DFT results

Task: estimate the SevenNet-l3i5 (machine-learned potential) result for GeSiN2O in Cc.
Answer: average volume per atom 13.1 Å³ per atom

Task: estimate the PBE result for Si2CGe in R3m (-3% strain applied along the [0001] axis).
Answer: average volume per atom 15.3 Å³ per atom

Task: estimate the SevenNet-l3i5 (machine-learned potential) result for ZrO2 in C2/m.
Answer: average volume per atom 15.4 Å³ per atom
Measurements on ZrO2 (P21/c) find a volume of 11.72 Å³/atom (diffraction).

Task: estimate the PBE result for LuTiSO6 in P312.
Answer: average volume per atom 11.0 Å³ per atom

Q: What does PBE give for BC8 Si?
A: The average volume per atom is 18.5 Å³ per atom.
When it is measured, the volume is 18.26 Å³/atom (diffraction).

Q: What does r2SCAN+rVV10 give for TiWN2 in R-3m?
A: The average volume per atom is 9.7 Å³ per atom.

Q: What does rigid-ion Morse (force field) give for rhombohedral BaTiO3 in R3m (-0.8% biaxial strain in the (0001) plane) (remark: doubtful)?
A: The average volume per atom is 12.7 Å³ per atom.
In the lab, unstrained BaTiO3 (R3m) shows a volume of 12.84 Å³/atom (diffraction).

Task: estimate the LDA result for Al2PAs in R3m.
Answer: average volume per atom 21.2 Å³ per atom

Q: What does PBE give for MoP in P-6m2 (-1.5% (0001) biaxial strain)?
A: The average volume per atom is 14.3 Å³ per atom.
Measurements on unstrained MoP (P-6m2) find a volume of 14.35 Å³/atom (diffraction).

Q: What does rev-vdW-DF2 give for Al3B5N8 in Amm2?
A: The average volume per atom is 10.9 Å³ per atom.

Q: What does MACE-MPA-0 (machine-learned potential) give for In in P6/mmm?
A: The average volume per atom is 28.0 Å³ per atom.
Experiment gives In (I4/mmm) a volume of 26.02 Å³/atom (diffraction).

Task: estimate the PBE result for MgZnF4 in I4_1/amd (at 7.5 GPa).
Answer: average volume per atom 10.0 Å³ per atom